{"formula": "rhombohedral As₂Ga₅PSb₂", "sg": "R3m, #160", "case": "(112̄0)-oriented surface, 4.1 Å film", "xc": "DFT (PBEsol)", "ionization potential [eV]": 5.11}
{"formula": "rhombohedral Ca₂N", "sg": "R3̄m, #166", "case": "(112̄0)-oriented surface, 8.9 Å film", "xc": "DFT-LDA", "work function Φ [eV]": 2.53, "expt.": "Ca2N (R-3m): work function 3.5 eV (photoemission)"}
{"formula": "monoclinic Hf₂Se₆Ti", "sg": "C2/m, #12", "case": "Seᵢ× center, 27-atom cell", "xc": "r2SCAN+D3(BJ)", "max. displacement of host atoms [Å]": 1.197}
{"formula": "Cd3Hg5Zn2Te10", "sg": "P1", "xc": "PET-OMAD-S (machine-learned potential)", "B_0 [GPa]": 42}
{"formula": "rhombohedral Al₃GaO₆", "sg": "R3, #146", "case": "Liᵢ× center, 40-atom cell", "xc": "PBE+D3(BJ)", "computed largest gap near E_F [eV]": 4.396, "computed electronic gap between occupied and empty levels [eV]": 0.000, "expt.": "Al3GaO6 (alloy, R-3c): band gap 7.88 eV (film, XPS energy-loss onset)"}
{"formula": "tetragonal CuLiO", "sg": "I4/mmm, #139", "case": "Zn_Li center, 1 in 12", "xc": "DFT (PBEsol)", "remark": "doubtful: it includes the strain energy of another functional's geometry", "substitutional energy [eV]": 2.88}
{"formula": "tetragonal Li₄O₄W", "sg": "I4/m, #87", "xc": "DFT (PBEsol)", "unit cell dimension a [Å]": 7.742, "unit-cell parameter c [Å]": 3.053, "density [g/cm^3]": 5.002, "mean nearest-neighbor separation [Å]": 1.904, "minimum nearest-neighbour distance [Å]": 1.901}
{"formula": "monoclinic Ge₂Si₂TaTi", "sg": "C2, #5", "xc": "optB86b-vdW", "computed energy band gap [eV]": 0.00}
{"formula": "LaAsTe", "sg": "Pnma", "case": "neutral As-on-Te antisite, 24-atom cell, from the pure elements", "xc": "PET-MAD-S 1.6 (machine-learned potential)", "energy of formation [eV]": 1.41}
{"formula": "trigonal HfSTe", "sg": "P3m1, #156", "case": "free-standing 2D crystal, 2 layers", "xc": "PBE+D3(BJ)", "energy of cleavage [J/m2]": 0.45}
{"formula": "orthorhombic HfPtSi", "sg": "Pnma, #62", "case": "V_Hf× center, 24-atom cell", "xc": "DFT (PBEsol)", "average outward breathing displacement of the defect's nearest neighbours [Å]": -0.029, "max. displacement of host atoms [Å]": 0.134}
{"formula": "zinc-blende GeSi", "xc": "DFT (PBE)", "remark": "doubtful: it includes the strain energy of another functional's geometry", "enthalpy of formation [eV per atom]": 0.03}
{"formula": "monoclinic Bi₃Ge₂SbTe₈", "sg": "Pm, #6", "xc": "r2SCAN+rVV10", "remark": "doubtful: it includes the strain energy of another functional's geometry", "enthalpy of formation [eV per atom]": -0.17}
{"formula": "orthorhombic HLiS", "sg": "Pmc2₁, #26", "case": "V_S× center (site 2 of 2), 24-atom cell, from the pure elements", "xc": "SevenNet-0 (machine-learned potential)", "energy of formation [eV]": 2.26}
{"formula": "trigonal CaI₈Pb₃", "sg": "P3̄m1, #164", "xc": "PBEsol+D3(BJ)", "effective mass of electrons [m₀]": 0.34}
{"formula": "S₂Sb₂Sc₂SeTe₃", "case": "free-standing 2D crystal", "xc": "r2SCAN meta-GGA", "remark": "doubtful", "electron affinity [eV]": 4.61}
{"formula": "monoclinic InN₄Sc₃", "sg": "C2/m, #12", "case": "(010)-oriented surface, 8.1 Å film", "xc": "DFT (PBE)", "computed energy band gap [eV]": 0.44}
{"formula": "rhombohedral Ge₅N₈Zr", "sg": "R3̄m, #166", "xc": "DFT-LDA", "unit cell dimension a [Å]": 5.916, "unit-cell parameter c [Å]": 14.45}
{"formula": "rhombohedral As₃Ga₂In₂P", "sg": "R3m, #160", "case": "(112̄0)-oriented surface, 8.2 Å film", "xc": "PET-MAD-S 1.6 (machine-learned potential)", "γ_surf [J/m2]": 0.55}
{"formula": "trigonal SSe₅Ti₂Zr", "sg": "P3m1, #156", "case": "V_S× center, 36-atom cell", "xc": "r2SCAN+rVV10", "DOS near E_F (about ±0.4 eV) [states/eV per atom]": 0.306}
{"formula": "Al₂RhRu", "case": "(110)-oriented film, about 10 Å thick, with Ti for the outermost Al", "xc": "WC", "DOS near E_F (about ±0.2 eV) [states/eV per atom]": 0.651}
{"formula": "TaGa3", "sg": "I4/mmm", "case": "(100) surface, 9.5 Å film", "xc": "DFT (PBEsol)", "mean nearest-neighbor separation [Å]": 2.678, "geometric slab thickness excluding atomic radii [Å]": 7.860, "minimum nearest-neighbour distance [Å]": 2.588}
{"formula": "Si2CGe", "sg": "R3m", "case": "(11-20) surface, 8.4 Å film", "xc": "DFT (PBEsol)", "γ_surf [J/m2]": 0.63}
{"formula": "cubic Al₃GaN₄", "sg": "P4̄3m, #215", "case": "C_N center, 1 in 16", "xc": "DFT (PBEsol)", "unit cell dimension a [Å]": 4.425, "average nearest-neighbor distance at the 4-coordinate dopant site [Å]": 1.957, "volumetric strain based on volume per atom [%]": 1.087}